Calculated properties

formula, symmetry, method, formation enthalpy [eV/atom], expt.
PdAu3, I4/mmm, PET-OMAD-S (machine-learned potential), -0.08, "PdAu3 (alloy, Fm-3m): formation enthalpy = -32 kJ/mol, or -0.082 eV/atom (298 K, direct reaction calorimetry)"